rock-salt AlN | HSE06+D3(BJ) | calculated lowest direct bandgap 7.179 eV [experiment: AlN (F-43m): smallest direct gap = 5.93 eV (film, spectroscopic ellipsometry)]
In2GaAlO6 (P-6m2), -1.5% biaxial strain in the (0001) plane | MS2 | calculated lowest direct bandgap 2.219 eV
SiGe (Cc) | PBE | calculated lowest direct bandgap 0.678 eV
ScTeCl, 2D slab | PBE | calculated lowest direct bandgap 2.128 eV
rhombohedral ordered AlP0.5As0.5 (R3m), -0.5% equibiaxial strain in (0001) | HSE06@PBE | calculated lowest direct bandgap 2.982 eV
monoclinic Ga5AlN6 (Cm) | LDA | calculated lowest direct bandgap 2.181 eV
orthorhombic ordered Sn0.5Si0.5O2 (Cmmm), -1% equibiaxial strain in (001) | GW (G₀W₀@PBE) | calculated lowest direct bandgap 4.339 eV
cubic ordered Mg0.75Zn0.25O (Pm-3m) | HSEsol | calculated lowest direct bandgap 4.846 eV
AlB7N8 (Cmm2), -2% uniaxial strain along [001] | PBE+D3(BJ) | calculated lowest direct bandgap 4.040 eV
MgCd2Te3 (Cmc21) | HSEsol | calculated lowest direct bandgap 1.915 eV
rhombohedral MgHgCd3S5 (R3m) | PBEsol | calculated lowest direct bandgap 0.657 eV
tetragonal Al3AsSb2 (P-4m2), +1.5% [001] uniaxial strain | PBE | calculated lowest direct bandgap 0.722 eV
tetragonal ordered AlAs0.5Sb0.5 (P-4m2), -1% [100] uniaxial strain | GW (G₀W₀@PBEsol) | calculated lowest direct bandgap 1.225 eV
monoclinic NaCu7O4 (C2/m) | PBE+D2 | calculated lowest direct bandgap 0.805 eV
cubic HgSO4 (F-43m) | HSE03 | calculated lowest direct bandgap 3.542 eV
matlockite-type BaFI (P4/nmm), -0.75% [110] uniaxial strain | HSEsol | calculated lowest direct bandgap 5.005 eV